When ordered Sn₀.₅Si₀.₅C (P6₃mc, #186) (uniaxially strained by -1.5% along [112̄0]) is calculated with HSE06@PBE, the calculated smallest direct gap is 3.298 eV.
When Cs₂SrSiO₄ (P3̄m1, #164) is calculated with PW91, the density of states within about 0.2 eV of the Fermi level is 0.531 states/eV per atom.
We ran PET-OMat-S+D3(BJ) (machine-learned potential) on Sc3Ga2N5 (I4/mmm) and found that its volume is 10.7 Å³/atom.
When Bi5AsSe3Te3 (P3m1) is calculated with GFN1-xTB (tight binding) (remark: without LO-TO splitting), the highest zone-center phonon frequency is 224 cm-1.
We ran DFT-LDA on SmPd2Ga2 (I4/mmm) (+2% biaxial strain in the (110) plane) and found that its density of states within about 0.2 eV of the Fermi level is 2.405 states/eV per atom, its spin polarisation near the Fermi level is 78.24 %, its largest spin moment on one atom is 5.466 μB, its energy relative to the unstrained cell is 7.354 meV/atom and its mean in-plane stress, positive in tension is 3.311 GPa.
When wurtzite CdTe (P63mc) (+3% biaxial strain in the (0001) plane) is calculated with PET-OMat-S (machine-learned potential), the volume is 37.8 Å³/atom. Experimentally, unstrained CdTe (F-43m) has a volume of 34.01 Å³/atom (diffraction).
When phenacite-type Ge₃N₄ (-1.2% isotropic strain within the (0001) plane) is calculated with r2SCAN meta-GGA, the mean electron effective mass is 0.26 m_e.
We ran DFT (PBE) on HfSiO₄ (F4̄3m, #216) and found that its formation energy is -3.03 eV/atom. In the lab, HfSiO4 (I41/amd) shows a formation enthalpy of -2050 kJ/mol (powder, 298 K, drop solution calorimetry).
When Ni₃In₂Sb₂ (nickel indium antimonide) (C2/m, #12) is calculated with DFT (PBE), the shortest distance from Ni to its first shell of neighbours is 2.623 Å and the longest distance from Ni to its first shell of neighbours is 2.770 Å.
We ran DFT (PBEsol) on VWO₅ (vanadium tungsten oxide) (I4mm, #107) (using the IrWO₅ cell parameters) and found that its density of states within about 0.2 eV of the Fermi level is 0.339 states/eV per atom.
When a nanosheet of BAs is calculated with PET-OMat-S (machine-learned potential), the lowest optical phonon at the zone centre (negative if imaginary) is 171.7 cm⁻¹.
We ran PET-OMat-S (machine-learned potential) on CuMgSe₂ (copper magnesium selenide) (R3m, #160) and found that its formation energy is -0.60 eV/atom.
When GaAl₄P₄As (R3m, #160) (external pressure of 2 GPa) is calculated with DFT (PBEsol), the static dielectric constant is 11.0.
When Mo₄Se₃ (molybdenum selenide) (R3̄m, #166) is calculated with r2SCAN+rVV10 (remark: doubtful: it includes the strain energy of another functional's geometry), the formation energy is 0.10 eV/atom.
When BiSb3Se6 (R3m) (+0.75% shear strain between [1-100] and [0001]) is calculated with PET-OMat-S+D3(BJ) (machine-learned potential), the energy relative to the unstrained cell is 0.095 meV/atom and the shear stress is 0.162 GPa.
We ran DFT-LDA on ferroelectric LiTaO3 (R3c) (+2.4% biaxial strain in the (11-20) plane) and found that its calculated smallest direct gap is 3.554 eV. When unstrained LiTaO3 (R3c) is measured, the smallest direct gap is 4.9 eV (298 K).